| Formula | Symmetry | Case | Theory | Remark | Result | experiment |
|---|---|---|---|---|---|---|
| InAl3Ga3P4Sb3 | Cm | +3% biaxial strain in the (001) plane, other dimensions held | hybrid DFT (HSE06) | - | calculated minimum direct energy gap 0.899 eV; strain energy E_s 20.87 meV/atom; mean in-plane stress (negative in compression) 4.269 GPa | - |
| rhombohedral C3Lu2N6 | R32, #155 | - | TASK | - | calculated minimum direct energy gap 5.107 eV | - |
| tetragonal MgO6SiY2 | I4/m, #87 | - | DFT (r2SCAN) | - | calculated minimum direct energy gap 4.280 eV | - |
| Cs4SiGeS6 | Cm | at 2 GPa | DD-r²SCANH | - | calculated minimum direct energy gap 4.945 eV | - |
| trigonal OZn | P3m1, #156 | - | GW (G0W0 from HSE06) | - | calculated minimum direct energy gap 3.060 eV | OZn (wurtzite, P63mc): band gap = 3.37 eV (bulk) |
| orthorhombic AlInN2 | Pmm2, #25 | - | optB88-vdW | - | calculated minimum direct energy gap 1.114 eV | Al0.5In0.5N (alloy, wurtzite, P63mc): optical gap = 2.56 eV (film, sputtered on sapphire, degenerate n-type 10^20-10^21 cm-3, Burstein-Moss shifted) |
| Cd3SnSe4 | I-42m | +1% uniaxial strain along [100] | DFT (r2SCAN) | - | calculated minimum direct energy gap 1.774 eV | - |
| cubic CsK2Sb | - | (001) plane strained biaxially by -3%, remaining dimensions unchanged | hybrid DFT (HSE06) | - | calculated minimum direct energy gap 1.853 eV | CsK2Sb (cubic, Fm-3m): band gap = 1.0 eV (p-type photocathode) |
| monoclinic Pt2Se5TeTi | Cm, #8 | - | optB88-vdW | doubtful: the gap is so narrow that the bands may be crossed or inverted | calculated minimum direct energy gap 0.207 eV | - |
| monoclinic Hg2Mg3Se3Te2 | Cm, #8 | - | hybrid DFT (HSE06) | - | calculated minimum direct energy gap 1.180 eV; reciprocal of the direction-averaged inverse hole effective mass 0.437 m_e | - |
| monoclinic FInO | P2_1/c, #14 | in the unit cell of ScOF | hybrid DFT (HSE06) | - | calculated minimum direct energy gap 2.981 eV | - |
| RbAuICl | Cm | on the lattice of KAuICl | GW (G0W0 from HSE06) | - | calculated minimum direct energy gap 6.460 eV | - |
| trigonal As2F2HfO6 | P-3m1, #164 | - | HSE06+D3 | - | calculated minimum direct energy gap 5.907 eV | - |
| orthorhombic Cd2O4Sn | - | (100) in-plane biaxial strain of -2.4% | evGW@r²SCAN | - | calculated minimum direct energy gap 2.200 eV | - |
| trigonal Ba2CdH6 | P-3m1, #164 | in the unit cell of Ba2MgH6 | WC | - | calculated minimum direct energy gap 1.324 eV | - |
| trigonal Al3AsP2 | P3m1, #156 | under uniaxial strain of -0.75% in the [1-100] direction | r²SCANh | - | calculated minimum direct energy gap 3.413 eV | - |
| orthorhombic AgSTl | Pnma, #62 | - | r²SCANh | - | calculated minimum direct energy gap 1.142 eV | - |
| rhombohedral AuPSr2 | R3m, #160 | - | hybrid DFT (HSE06) | - | calculated minimum direct energy gap 0.984 eV | - |
| monoclinic AlIn2PSb2 | Cm, #8 | - | LAK | - | calculated minimum direct energy gap 0.986 eV | - |
| diamond (C) | - | +2.4% axial strain along [111] at fixed cross-section | rev-vdW-DF2 | - | calculated minimum direct energy gap 5.133 eV | unstrained C (Fd-3m): smallest direct gap = 7.3 eV (ultraviolet reflectance with Kramers-Kronig analysis) |
| FrAgCu2Se2 | C2/m | -1% biaxial strain in the (010) plane | DD-PBE0 | - | calculated minimum direct energy gap 3.127 eV | - |
| rhombohedral AcCsSeTe | R3m, #160 | under uniaxial strain of -0.8% in the [0001] direction | TASK | - | calculated minimum direct energy gap 3.783 eV | - |
| tetragonal AlNbO4 | I-4m2, #119 | (001) in-plane biaxial strain of -2% | hybrid DFT (HSE06) | - | calculated minimum direct energy gap 3.071 eV | - |
| SnSi7 | P-4m2 | +1% biaxial strain in the (001) plane | HSE12s | - | calculated minimum direct energy gap 0.829 eV | - |